Calculated properties

Task: estimate the DFT-r2SCAN result for In2GaAlSb4 (space group Cm).
Answer: volume 32 Å³ per atom

Task: estimate the DFT-PBEsol result for monoclinic Pt3Pd2 (space group C2/m).
Answer: volume 15 Å³ per atom

Task: estimate the MACE-MPA-0 (machine-learned potential) result for hexagonal zinc telluride (space group P63mc).
Answer: volume 30 Å³ per atom
In experiments on it, the volume is 27.59 Å³/atom (diffraction).

Task: estimate the PET-OMAD-S (machine-learned potential) result for cubic ordered Al0.75Ga0.25As (space group Pm-3m).
Answer: volume 18 Å³ per atom